lakargiite (calcium zirconium oxide) was studied in DFT (r2SCAN), where its shear modulus equals 93.6 GPa, its Young's modulus equals 236 GPa, its Poisson ratio equals 0.26, its density equals 4.62 g/cm³, its hydrostatic bulk modulus equals 163 GPa and its universal anisotropy index equals 0.05. Experimentally, it has a Young's modulus of 180 GPa (ceramic), a density of 4.621 g/cm³ (perovskite type, X-ray cell volume) and a bulk modulus of 154 GPa (high-pressure diffraction). Within r2SCAN+rVV10, Cu2HgSnTe2Se2 in Fmm2 is found to have a plasma frequency of 0.66 eV, a rms Fermi velocity of 3.31 ×10⁵ m/s, a resistivity times mean free path of 430 ×10⁻¹⁶ Ω m², a lowest plasma frequency of 0.59 eV, a highest plasma frequency of 0.74 eV and a resistivity times mean free path along best axis of 318 ×10⁻¹⁶ Ω m².